Simulation summary

Formula	Space group	System	experiment	Method	Remark	Result
Pt4S5Te3	Pm	-	-	r2SCAN+D3(BJ)	-	density of states N(E) averaged over approximately E_F ± 0.4 eV 0.234 states/eV per atom
L12 Fe3Ga	#221	-	Fe3Ga (Fm-3m): ordered moment = 2.5 μB (for Fe)	BEEF-vdW	-	density of states N(E) averaged over approximately E_F ± 0.4 eV 0.603 states/eV per atom; spin polarization P close to the Fermi level -44.09 %; maximum local spin moment 2.399 Bohr magnetons
A15 Cr3Pt	Pm-3n	Re substituting for Pt, 25% Re	-	MS0	-	density of states N(E) averaged over approximately E_F ± 0.4 eV 1.175 states/eV per atom
Ag5Se6Sn	#12	-	-	DFT-r2SCAN	-	density of states N(E) averaged over approximately E_F ± 0.4 eV 0.402 states/eV per atom
F6Fr2Hg	#225	neutral fluorine monovacancy (V_F), 36-atom cell	-	DFT-PBEsol	doubtful: the average over energy may be far from the value at the Fermi level itself, and can even change the other way	density of states N(E) averaged over approximately E_F ± 0.4 eV 0.634 states/eV per atom
Mo3Si4Ti2	#14	-	-	DFT (LDA)	-	density of states N(E) averaged over approximately E_F ± 0.4 eV 0.718 states/eV per atom
moncheite (platinum ditelluride)	-	antimony-on-tellurium substitution (Sb_Te), 1 in 18	-	DFT-HSE06	-	density of states N(E) averaged over approximately E_F ± 0.4 eV 0.263 states/eV per atom
L12 InPt3	-	arsenic-on-indium substitution (As_In), 25% As	-	MS-B86bl	-	density of states N(E) averaged over approximately E_F ± 0.4 eV 0.558 states/eV per atom
Mg4IrZn	I4/mcm	Co substituting for Ir, 1 in 8	-	DFT-r2SCAN	-	density of states N(E) averaged over approximately E_F ± 0.4 eV 0.398 states/eV per atom
BaTi4S8	R-3m	-	-	MS-B86bl	-	density of states N(E) averaged over approximately E_F ± 0.4 eV 0.512 states/eV per atom
Si11C	P-4m2	neutral Si vacancy (site 5 of 6), 48-atom cell	-	optB86b-vdW	-	density of states N(E) averaged over approximately E_F ± 0.4 eV 0.136 states/eV per atom
Ba2YZrO6	C2/m	neutral O vacancy (4-fold site), 30-atom cell	-	r2SCAN+D3(BJ)	-	density of states N(E) averaged over approximately E_F ± 0.4 eV 0.639 states/eV per atom
Al2Sc	#65	neutral aluminum monovacancy (V_Al), 72-atom cell	-	DFT-PBEsol	-	density of states N(E) averaged over approximately E_F ± 0.4 eV 0.431 states/eV per atom
BaSrGa6In2	P4mm	-	-	DFT-PBEsol	doubtful	density of states N(E) averaged over approximately E_F ± 0.4 eV 0.310 states/eV per atom
GaS8Ti2V2	#44	-	-	DFT-PBEsol	-	density of states N(E) averaged over approximately E_F ± 0.4 eV 0.514 states/eV per atom; spin polarization P close to the Fermi level -1.08 %; maximum local spin moment 0.324 Bohr magnetons
Co7CuNi2	#156	ruthenium-on-cobalt substitution (Ru_Co) (site 4 of 7), 14.3% Ru	-	DFT (LDA)	-	density of states N(E) averaged over approximately E_F ± 0.4 eV 1.189 states/eV per atom; spin polarization P close to the Fermi level -37.84 %; net magnetic moment of the simulation cell (spin only) 10.02 Bohr magnetons; maximum local spin moment 1.594 Bohr magnetons